Q: What does r2SCAN give for orthorhombic BaCu₂Se₂ ((001) plane strained biaxially by -1.2%)?
A: The calculated band gap is 1.00 eV.
As measured, BaCu2Se2 (Pnma) has an optical gap of 1.8 eV (roughly, at room temperature, by optical transmission and diffuse reflectance, on a polycrystal).

Q: What does r²SCAN+rVV10 give for triclinic Os₂As₂TeSe in P1̄, #2 (remark: doubtful: it includes the strain energy of another functional's geometry)?
A: The formation energy is -0.31 eV per atom.

Q: What does MS-B86bl give for cubic K₂MgPbI₆ in Fm3̄m, #225 (remark: doubtful: it includes the strain energy of another functional's geometry)?
A: The formation energy is -1.06 eV per atom.

Q: What does HSE06 give for RhPdIn2 in P4/mmm (started as P4/mmm (form 1))?
A: The volume is 16.9 Å³ per atom.

Task: estimate the PBE0 result for trigonal BaMoPO₆ in P312, #149.
Answer: net magnetic moment 0.11 μB per atom

Task: estimate the r2SCAN result for tetragonal SiGe₇ in P4̄m2, #115 (-1.5% [001] uniaxial strain).
Answer: volume 22.3 Å³ per atom

Task: estimate the HSE06 result for orthorhombic BeCu₂PbSe₄ in Ama2, #40 (applied [010]–[001] shear of +1.5%).
Answer: calculated band gap 0.00 eV

Q: What does EAM (force field) give for L12 Fe₃Pt in Pm3̄m, #221 ((111) plane strained biaxially by +1%)?
A: The volume is 12.1 Å³ per atom.
Experiment gives unstrained Fe3Pt (Pm-3m) a volume of 12.97 Å³/atom (diffraction).

Q: What does LDA give for zinc-blende GaSb in F-43m (-2.4% biaxial strain in the (001) plane, other dimensions held)?
A: The calculated band gap is 0.38 eV.
Measurements on unstrained GaSb (zincblende, F-43m) find a band gap of 0.75 eV (300 K).

Q: What does MACE-MPA-0+D3(BJ) (machine-learned potential) give for orthorhombic Ga₂AlAs₃ in Cmc2₁, #36 (-1.5% [100] uniaxial strain)?
A: The volume is 22.8 Å³ per atom.

Task: estimate the rev-vdW-DF2 result for rhombohedral VSnNbS₆ in R3, #146.
Answer: density of states within about 0.2 eV of the Fermi level 0.532 states/eV per atom, spin polarisation near the Fermi level 55.38 % and largest spin moment on one atom 0.750 μB

Q: What does mBJ give for Ga2S3 in I41md (+2% uniaxial strain along [001], other dimensions held)?
A: The hole mass (harmonic mean over directions) is 0.934 m_e.

Q: What does SevenNet-l3i5 (machine-learned potential) give for Mn2FeAl5 in Amm2?
A: The lowest optical phonon at the zone centre (negative if imaginary) is 87.44 cm⁻¹.

Task: estimate the HSE06 result for Nb2CoAl4 in Cm (spins alternating (110) planes).
Answer: net magnetic moment 0.00 μB per atom

Task: estimate the OFR2 result for CoAl5 in P4/mmm.
Answer: volume 14.3 Å³ per atom

Task: estimate the PBEsol result for monoclinic Fr₄NaAg₃S₄ in C2/m, #12 (pressure: 2 GPa).
Answer: volume 30.8 Å³ per atom